Cr<sub>2</sub>GeC MAX phase by HSE06+D3 → cell volume per atom 11.9 Å3/atom
2H-MoSe<sub>2</sub> by r²SCAN → elastic constant C<sub>44</sub> 7.8 GPa [observed: C44 = 17.75 GPa (Raman spectroscopy)]
MoI<sub>2</sub> (molybdenum iodide) in Cmce by GGA-PBEsol → theoretical min. direct gap 1.71 eV
bixbyite In<sub>2</sub>O<sub>3</sub> in Ia-3, r²SCAN-relaxed geometry by r²SCAN with independent particles and r²SCAN's gap (remark: at long wavelengths) → refractive index 2.08, linear birefringence 0.000 [observed: refractive index = 1.95 (at 1250 nm)]